ullmannite-type IrSbS, Br_S, 1 of 8 replaced; r2SCAN meta-GGA; lattice constant a 6.117 Å; mean distance from the doped site to its 4 nearest neighbours 2.624 Å; change in volume per atom 2.181 %
B48AuSi15 (Cm); r2SCAN meta-GGA; lattice constant a 14.09 Å; lattice constant b 8.397 Å; lattice constant c 12.33 Å
indium gallium zinc oxide (R3m, no. 160), Ta_Ga, 1 of 4 replaced; r2SCAN meta-GGA; lattice constant a 3.384 Å; lattice constant c 26.00 Å; mean distance from the doped site to its 5 nearest neighbours 1.933 Å; change in volume per atom 5.435 %
β-YPS (C2/m, no. 12), Pb_Si, 1 of 6 replaced; HSE06 hybrid DFT; lattice constant a 6.888 Å; lattice constant b 9.098 Å; lattice constant c 4.872 Å; mean distance from the doped site to its 4 nearest neighbours 2.009 Å; change in volume per atom 4.325 %
Hf5Ge3 (P63/mcm), Ti substituting for Hf (8-fold site), 5% Ti; r2SCAN meta-GGA; lattice constant a 7.939 Å; lattice constant c 5.508 Å; mean distance from the doped site to its 8 nearest neighbours 2.760 Å; change in volume per atom -0.885 %
NiAl2B2 (P4/mbm, no. 127); r2SCAN meta-GGA; lattice constant a 5.420 Å; lattice constant c 3.281 Å; density 4.628 g/cm³; mean distance to the nearest neighbour 2.041 Å; mean distance from Ni to its 4 nearest neighbours 2.182 Å
Ca2B2SiO7 (P-421m); HSE06 hybrid DFT; lattice constant a 7.096 Å; lattice constant c 4.817 Å; density 3.311 g/cm³; mean distance to the nearest neighbour 1.632 Å; shortest distance between two atoms 1.382 Å [experiment: a = 7.125, c = 4.818 Å (diffraction)]
tungsten monoboride (P21/m, no. 11); r2SCAN meta-GGA; lattice constant a 3.164 Å; lattice constant b 3.101 Å; lattice constant c 4.515 Å; density 15.58 g/cm³; mean distance to the nearest neighbour 2.095 Å; mean distance from W to its 7 nearest neighbours 2.355 Å [experiment: WB (δ, tetragonal, I41/amd): density = 16 g/cm³]